Calculated properties

According to GGA-PBEsol, BiNbAs2I2 (Imm2) has a theoretical band gap of 0.00 eV.
According to revPBE, rock-salt AgCl has a shear modulus (Hill average) of 4.94 GPa, a Young's modulus (Hill average) of 14.11 GPa, an elastic constant C11 of 36.96 GPa, an elastic constant C12 of 30.86 GPa and an elastic constant C44 of 6.82 GPa. When it is measured, the shear modulus is 8.1 GPa (rock salt, 300 K, Hill average of single-crystal constants, ultrasonic pulse), the Young's modulus is 20 GPa, the C11 is 60 GPa (NaCl structure), the C12 is 36.2 GPa (single crystal, 293 K, ultrasonic) and the C44 is 6.25 GPa (single crystal, 293 K, ultrasonic).
According to AM05, PbCuH4 (P4/mmm) has an energy of formation of 0.49 eV/atom.
According to LDA, Heusler Ru2FeSi has an energy of formation of -0.31 eV/atom.
At the GGA-PBEsol level, RbSn2AsBr2 (P-6m2) shows a lattice constant a of 4.200 Å, a lattice constant c of 12.21 Å, a density of 4.966 g/cm³, a mean distance to the nearest neighbour of 3.110 Å, a shortest distance from As to its first shell of neighbours of 2.944 Å and a longest distance from As to its first shell of neighbours of 2.944 Å.
At the vdW-DF2 level, filled skutterudite LaFe4P12 (-0.5% biaxial strain in the (001) plane) (remark: doubtful) shows a density of states within about 0.4 eV of the Fermi level of 0.291 states/eV per atom.
According to HSE06@PBE, CdP4 (P41212) has a theoretical smallest direct gap of 1.726 eV. When CdP4 (P21/c) is measured, the band gap is 0.91 eV.
At the WC level, Co7Ni (Pmm2) (-1.5% biaxial strain in the (001) plane) shows a net moment of 1.46 μB/atom.
At the r²SCAN level, CrTiCN (Cm) (at 4.5 GPa) shows a net moment of 0.00 μB/atom.
At the HSE06@PBE level, K2BaMgP2O8 (P-3m1) shows a theoretical band gap of 7.34 eV.
According to TPSS, BaSrTi2O6 (Amm2) has a theoretical smallest direct gap of 2.270 eV. Experiment gives BaSrTi2O6 (alloy, Pm-3m) a smallest direct gap of 3.96 eV (film, optical transmittance).
At the r²SCAN level, AlB2As3 (P-6m2) shows a theoretical band gap of 0.00 eV.